compound	symmetry	case	measured	theory	result
TiCuB	P-3m1	+3% biaxial strain in (0001), no Poisson relaxation	-	r²SCAN	strain energy 23.82 meV per atom; avg. in-plane stress (+ = tension) 10.54 GPa
TiFe3In2	P4/mmm	-	-	PET-OMat-S (machine-learned potential)	formation energy from the elements 0.07 eV atom⁻¹
Hf3Mn3Ru4Ir2	P4/mmm	-	-	SevenNet-l3i5 (machine-learned potential)	formation energy from the elements -0.44 eV atom⁻¹
Ni2In	Cmcm	-	-	rSCAN	electronic density of states near the Fermi level (within about 0.2 eV) 0.681 states/eV per atom
C12H14Cl2N2O8	P-1	4.5 GPa	C12H14Cl2N2O8 (P-1) at ambient pressure: volume = 10.17 Å³/atom (120 K, diffraction)	r²SCAN+D3(BJ)	V/N 8.3 A^3/atom
In3GaAl2As6	Cm	(001) biaxial strain, ε = +2.4%	-	vdW-DF-cx	median energy of optical excitations 3.085 eV; strain energy 9.042 meV per atom; avg. in-plane stress (+ = tension) 2.319 GPa
Cd3Mg3S2Te4	P3m1	-	-	HSE	calculated energy band gap 1.27 eV
MgCd2Zn3S6	P3m1	-	-	GGA-PBEsol	calculated lowest direct band-gap energy E_dir 1.399 eV